Simulation summary

compound, symmetry, case, experimental value, theory, result
In2AlGaP4, "Cm, monoclinic", "(010) facet, 10.1-Å-thick slab", -, DFT (PBE), IP 5.37 eV
ZrO2, P42/nmc, -, volume = 11.16 Å³/atom (diffraction), PET-OMAD-S (machine-learned potential), atomic volume 11.1 Å³ per atom
MgCd3Zn2S6, C2, -, -, DFT (PBEsol), average distance from Cd to its 4 nearest neighbors 2.513 Å; average distance from Mg to its 4 nearest neighbors 2.436 Å
In4TeSeS2, "R3m, rhombohedral", "Te-site Sb, 1 out of 4", -, PBE+D3(BJ), lattice parameter along the a axis 3.997 Å; unit cell dimension c 49.98 Å; average nearest-neighbor distance at the 3-coordinate dopant site 2.838 Å; atomic volume change ΔΩ/Ω_0 -0.792 %